According to DFT-PBEsol, Cu2NiSnO4 [P2/m] (spins parallel) has a total magnetic moment per atom of 0.25 μB per atom.
At the DFT-HSE06 level, Mg2Ge3 [#12] shows a near-Fermi-level density of states (DOS, window half-width ≈ 0.2 eV) of 0.306 states/eV per atom.
According to DFT-r2SCAN, LaVMnP2 [I-4m2] (remark: doubtful) has a volume per atom of 18.3 Å³ per atom.
According to DFT-PBEsol, VMnCoNi [#47] (remark: doubtful) has a B_0 of 224 GPa.
According to DFT-r2SCAN, InGaPSb [#156] has a G_H of 34.21 GPa, an isotropic Young's modulus in the Voigt–Reuss–Hill (VRH) scheme of 86.34 GPa, an elastic stiffness constant C11 of 111.6 GPa, an elastic stiffness constant C12 of 39.76 GPa and an elastic stiffness constant C13 of 26.89 GPa.
At the DFT (LDA) level, Si2GeSn [#25] (+3% biaxial strain in the (001) plane) shows a lowest Γ-point phonon frequency excluding acoustic modes (imaginary reported as negative) of 73.39 1/cm.
According to MACE-MPA-0 (machine-learned potential), LaCN2Cl [#11] has a volume per atom of 16.0 Å³ per atom. Measurements on LaCN2Cl (P21/m) find a volume of 15.92 Å³/atom (diffraction).
At the DFT-r2SCAN level, Y4SiO8 [#12] (at 6 GPa) shows a volume per atom of 13.2 Å³ per atom.
According to DFT-PBEsol, Pb4SnSe4Te [#160] has an E_form of -0.49 eV per atom.
At the r²SCAN+D3(BJ)+SOC level, C3Cl3BrN2S3 [#11] shows an electron effective mass of 4.10 m_e.
At the SCAN+rVV10 level, Li2HgGeS2Se2 [Fmm2] (+2% biaxial strain in the (001) plane, other dimensions held) shows a calculated lowest direct bandgap of 1.302 eV.
At the DFT-PBEsol level, CaPt3Si2 [#191] (on the lattice of CaNi3Si2) shows a near-Fermi-level density of states (DOS, window half-width ≈ 0.2 eV) of 0.337 states/eV per atom, a G_H of 154.1 GPa, an isotropic Young's modulus in the Voigt–Reuss–Hill (VRH) scheme of 411.1 GPa, an elastic stiffness constant C11 of 574.3 GPa, an elastic stiffness constant C12 of 278.0 GPa and an elastic stiffness constant C13 of 327.7 GPa.
According to WC, trirutile ZnTa2O6 has an electron effective mass of 0.91 m_e.
According to DFT (LDA), ZrCo5 [#216] (-3.6% uniaxial strain along [111]) has a total magnetic moment per atom of 0.97 μB per atom.
At the DFT (LDA) level, CoAgSn6 [#148] shows a B_0 of 69 GPa.
At the LAK level, ThTlAuSe3 [Cmcm] (remark: doubtful: it includes the strain energy of another functional's geometry) shows an E_form of -1.18 eV per atom.
According to DFT-r2SCAN, CoCu2 [#164] (+3% biaxial strain in the (0001) plane) has a total magnetic moment per atom of 0.60 μB per atom.
At the DFT-PBEsol level, Li3GaN2 [Ia-3] (-2% biaxial strain in the (110) plane) shows a hole conductivity effective mass (directional harmonic mean) of 0.711 m_e, a strain energy of 5.947 meV per atom and an avg. in-plane stress (+ = tension) of -5.434 GPa.
At the r²SCAN+rVV10 level, VSn2PtS8 [#164] (spins alternating (0001) planes) shows a volumetric mass density of 4.939 g/cm3 and an average distance from each atom to its closest neighbor of 2.476 Å.
At the MACE-MPA-0 (machine-learned potential) level, CrNi5Cu2 [#139] shows a G_H of 90.45 GPa, an isotropic Young's modulus in the Voigt–Reuss–Hill (VRH) scheme of 232.2 GPa, an elastic stiffness constant C11 of 254.9 GPa, an elastic stiffness constant C12 of 144.5 GPa, an elastic stiffness constant C13 of 140.6 GPa and an elastic stiffness constant C33 of 248.8 GPa.
According to PET-MAD-S 1.6 (machine-learned potential), Nb4Pd3 [#191] has a volume per atom of 16.7 Å³ per atom.
At the r²SCAN+D3(BJ) level, C10H9BrClNO2 [P21] (at 8 GPa) shows a volume per atom of 8.3 Å³ per atom. Experimentally, C10H9BrClNO2 (P21) at ambient pressure has a volume of 10.69 Å³/atom (110 K, diffraction).
According to PBEsol+DMFT, Ca2Ti2As2OCl2 [#139] (+0.75% biaxial strain in the (001) plane) has a highest long-lived on-site d-electron moment in the paramagnetic (PM) phase of 0.348 μB, an instantaneous d-shell moment (maximum over sites) of 1.496 μB and a quasiparticle mass enhancement of 1.445.
At the r²SCAN+D3(BJ) level, C2H12F6N6Ti [#12] shows a volume per atom of 9.4 Å³ per atom.
At the SCAN0 level, kesterite Cu2ZnSnSe4 [I-4] shows a calculated band-gap energy of 1.51 eV. Experiment gives it a band gap of 1.05 eV (single crystal, electrolyte electroreflectance).
According to WC, LaBi2O4I [#123] has a calculated lowest direct bandgap of 1.522 eV.
At the DFT-PBEsol level, Na2SnBr4 [#65] shows an electron effective mass of 0.53 m_e.
According to DFT-PBEsol, Ca3RuFe2O9 [P4/mmm] has a volumetric mass density of 4.875 g/cm3, an average distance from each atom to its closest neighbor of 2.016 Å, an a-axis length of 3.749 Å, a length of lattice vector c of 11.56 Å and an average nearest-neighbor distance at the 12-coordinate Ca site of 2.682 Å.
At the DFT-r2SCAN level, Ca3HfMn2O9 [P-3m1] (on the lattice of Sr3HfMn2O9) shows a hole conductivity effective mass (directional harmonic mean) of 1.314 m_e and a max. atomic spin moment m_s of 2.749 μB.
According to DFT-r2SCAN, B4P3Bi [#121] has an elastic stiffness constant C13 of 70.05 GPa, an elastic stiffness constant C33 of 291.7 GPa, an elastic stiffness constant C44 of 157.8 GPa, a Hill-averaged Poisson ratio of 0.137, a longitudinal sound speed in the polycrystalline material of 7.811 km/s and a transverse elastic wave velocity in the polycrystal of 5.068 km/s.
According to evGW0@r²SCAN, AlGaSSe2 [#8] (Cm order with 57% unlike pairs) has a calculated band-gap energy of 3.37 eV.
At the B1WC level, ZrSeTe [#24] shows a calculated band-gap energy of 1.87 eV.